Computed values

compound & symmetry & system & theory & remark & highest zone-center phonon [cm-1] & lab value \\
\hline
monoclinic Mg$_2$ZnO$_3$ & C2/m & -3% biaxial strain in the (001) plane, other dimensions held & GGA-PBEsol & without LO-TO splitting & 622 & - \\
orthorhombic RuAsP & Pmn2$_1$ & -2.25% uniaxial strain along [001] & PET-MAD-S 1.6+D3(BJ) (machine-learned potential) & without LO-TO splitting & 453 & - \\
monoclinic V$_2$TaTiC$_4$ & C2/m & - & PET-OMat-S (machine-learned potential) & without LO-TO splitting & 707 & - \\
rhombohedral MoHfCN & R3m & - & SevenNet-l3i5 (machine-learned potential) & without LO-TO splitting & 613 & - \\
orthorhombic Ba$_2$SrTi$_3$O$_9$ & Pmm2 & +2% uniaxial strain along [010], other dimensions held & GGA-PBE & without LO-TO splitting & 662 & - \\
AgNaO & P4/nmm & - & GGA-PBE & without LO-TO splitting & 368 & - \\
rhombohedral ordered Cd$_{0.5}$Zn$_{0.5}$O & R3m & +2% biaxial strain in the (0001) plane & GGA-PBE & without LO-TO splitting & 499 & - \\
wurtzite SiGe & P63mc & - & PET-OMAD-S (machine-learned potential) & without LO-TO splitting & 400 & Si0.5Ge0.5 (diamond-type random alloy, Fd-3m): highest zone-centre phonon = 490 cm⁻¹ (film, 300 K, Raman scattering) \\
cubic Ba$_2$PSbSe$_6$ & Fm$\bar{3}$m & - & MACE-MPA-0 (machine-learned potential) & without LO-TO splitting & 181 & - \\
rhombohedral ordered In$_{0.5}$Ga$_{0.5}$Se & R3m & -2.4% biaxial strain in the (0001) plane & PBE+D3(BJ) & without LO-TO splitting & 273 & - \\
NbAuLi$_{2}$O$_{4}$ & P-6m2 & - & MACE-MPA-0 (machine-learned potential) & without LO-TO splitting & 756 & - \\
ScIn3N4 & Pm-3m & +1.2% uniaxial strain along [111] & GGA-PBE & without LO-TO splitting & 466 & - \\
NbWS4 & - & sheet, +2.4% biaxial strain in its plane & GFN1-xTB (tight binding) & without LO-TO splitting & 387 & - \\
cubic Zn$_2$Ge & Fm$\bar{3}$m & - & GGA-PBEsol & without LO-TO splitting & 167 & - \\
Si-III & - & - & GGA-PBE & without LO-TO splitting & 438 & Si (diamond cubic, Fd-3m): highest zone-centre phonon = 520 cm⁻¹ (single crystal, micro-Raman) \\
monoclinic Ti$_2$HfMoC$_4$ & C2/m & - & PET-OMAD-S (machine-learned potential) & without LO-TO splitting & 708 & - \\
cubic AgSn$_2$ & Fm$\bar{3}$m & - & PET-OMat-S (machine-learned potential) & without LO-TO splitting & 110 & - \\
HfSSe & - & two-dimensional structure & GGA-PBEsol & without LO-TO splitting & 362 & - \\
rhombohedral MgGeN$_2$ & R3m & +1.6% biaxial strain in the (0001) plane & MACE-MPA-0+D3(BJ) (machine-learned potential) & without LO-TO splitting & 788 & - \\
MgGa2GeN4 & I-4 & +0.75% biaxial strain in the (001) plane & GGA-PBEsol & without LO-TO splitting & 688 & - \\
rhombohedral GaBAs$_2$ & R3m & on the lattice of GaBP2 & SevenNet-0 (machine-learned potential) & without LO-TO splitting & 628 & - \\
monoclinic HfZrTaN$_3$ & P2$_1$/m & - & PET-OMat-S (machine-learned potential) & without LO-TO splitting & 537 & - \\
hexagonal NdNiAuSi$_3$ & P$\bar{6}$m2 & - & MACE-MPA-0 (machine-learned potential) & without LO-TO splitting & 385 & - \\
ZrPtS4 & C2/m & +1.6% uniaxial strain along [001], other dimensions held & rVV10 & without LO-TO splitting & 326 & - \\